HfTi3O8 [Cm] by DFT (PBEsol) => calculated band gap 2.76 eV
CdZnSeTe [R3m] by GLLB-SC => calculated band gap 1.48 eV
WP2 (tungsten diphosphide) [I4/mmm] by LDA+SOC => calculated band gap 0.00 eV [measured: WP2 (Cmc21): band gap 0 eV (a metal, no gap)]
MgCdW2O8 [P2], on the lattice of MgZnW2O8 by DFT (PBE) => calculated band gap 3.14 eV
Mg3SeTe2 [P3m1], -0.5% biaxial strain in the (0001) plane by DFT (PBEsol) => calculated band gap 1.79 eV
Al2AsP [P3m1], -1.5% biaxial strain in the (10-10) plane by HSE06@PBE => calculated band gap 2.18 eV
Mg3MnO4 [C2/m] by HSE06 hybrid DFT => calculated band gap 3.92 eV
In2AlSb3 [I-4m2], +0.5% biaxial strain in the (001) plane by GLLB-SC => calculated band gap 0.60 eV
In4Ga3Sb7 [R3m], R3m order with 29% unlike pairs by SCAN => calculated band gap 0.00 eV
B1 gallium nitride by DFT (PBE) => calculated band gap 0.24 eV [measured: GaN (P63mc): band gap 3.39 eV (bulk)]
MgZnO2 [P3m1], +1% biaxial strain in the (0001) plane by r2SCAN meta-GGA => calculated band gap 2.23 eV [measured: Mg0.5Zn0.5O (alloy): band gap 4.5 eV (film)]
GaAl3N4 [Cm], Cm order with 42% unlike pairs by DFT (PBEsol) => calculated band gap 3.46 eV [measured: GaAl3N4 (alloy, P63mc): band gap 5.2 eV (film, doped, 295 K, photoluminescence)]
Cu2HN [R3m] by HSE03 => calculated band gap 0.00 eV
AlZr2NbO8 [I-4], -1% uniaxial strain along [001] by r2SCAN meta-GGA => calculated band gap 3.37 eV
TiMoN [I-4m2], +0.8% biaxial strain in the (001) plane by LAK => calculated band gap 0.00 eV
α-nickel(II) sulfide [P6_3/mmc], +3.6% biaxial strain in the (0001) plane by DFT (PBE) => calculated band gap 0.00 eV [measured: unstrained NiS (hexagonal NiAs-type, low-temperature phase, P63/mmc): band gap 0.15 eV (single crystal, optical reflectivity)]
SrSnO3 (strontium stannate) [Pm-3m], at 10 GPa by HSE06@PBE => calculated band gap 3.97 eV [measured: SrSnO3 (Pnma): optical gap 3.88 eV (298 K, direct allowed transition, undoped, UV-visible absorption)]
HfZr3O8 [P-4m2] by GW (G0W0@PBEsol) => calculated band gap 5.75 eV
MgZn4S5 [R3m], +3% biaxial strain in the (0001) plane by PBE+D3(BJ) => calculated band gap 1.88 eV
NaLiC2 [C2/c], +1.5% biaxial strain in the (001) plane, other dimensions held by DFT (PBE) => calculated band gap 3.49 eV
zinc blende aluminum nitride by HSE06 hybrid DFT => calculated band gap 4.57 eV [measured: band gap 5.34 eV (zinc blende, indirect)]
B3 zinc oxide, +1% biaxial strain in the (111) plane by DFT (PBE) => calculated band gap 0.61 eV [measured: unstrained ZnO (zinc blende, F-43m): band gap 3.27 eV]
Sc3InAl2N6 [P3m1], at 8 GPa by GW (G0W0@PBE) => calculated band gap 1.41 eV
infinite-layer SrFeO2, no spin by optB88-vdW => calculated band gap 0.00 eV